| Formula | Symmetry | System | Theory | Remark | Result | lab value |
|---|---|---|---|---|---|---|
| GaAl4AsSb4 | Cm | - | DFT (r2SCAN) | - | atomic volume 28 Å^3/atom | - |
| InAl4As4Sb | I-4m2 | - | MN15 | - | computed band gap 2.8 eV | - |
| AsSb | P63/mmc | - | HSE12s | doubtful: it includes the strain energy of another functional's geometry | E − E(C2/m) 178.1 meV per atom | - |
| Ti3MoSi2 | P-3m1 | - | PET-OMat-S (machine-learned potential) | - | C44 47.98 GPa; Poisson's ratio (Hill) 0.330; longitudinal acoustic velocity (polycrystalline average) 6.633 km/s; transverse elastic wave velocity in the polycrystal 3.342 km/s; Debye temperature (elastic) 453.6 K | - |
| orthoenstatite-type magnesium metagermanate | - | -2.25% biaxial strain in the (001) plane | CAM-B3LYP | - | computed band gap 8.5 eV | unstrained MgGeO3 (Pbca): optical gap 5.68 eV (polycrystal, 295 K, diffuse reflectance) |
| YAuSi | P6_3/mmc | - | hybrid DFT (HSE06) | - | atomic volume 21 Å^3/atom | YAuSi (P63mc): volume 20.03 Å³/atom (diffraction) |
| Ag2HgSiSeTe3 | Cm | - | hybrid DFT (HSE06) | - | computed band gap 0.8 eV | - |
| Pb4CdS3Se2 | R3m | - | AM05 | doubtful: it includes the strain energy of another functional's geometry | ΔH_f -0.5 eV per atom | - |
| ScGaGe | Cmcm | - | r²SCAN+rVV10 | - | average DOS within approximately ±0.2 eV of the Fermi level 0.338 states/eV per atom | - |
| Ba2ScTaO6 | P4/mmm | -1% uniaxial strain along [001] | DFT (PBEsol) | - | lowest ω_opt(Γ) (< 0 if imaginary) -70.54 1/cm | - |
| GaSiO3 | P-31m | +0.75% shear strain between [1-100] and [0001] | hybrid DFT (HSE06) | - | CBM effective mass 0.40 mₑ | - |
| B5N4Sb | Imm2 | on the lattice of B5N4As | DFT (r2SCAN) | - | average DOS within approximately ±0.2 eV of the Fermi level 0.101 states/eV per atom | - |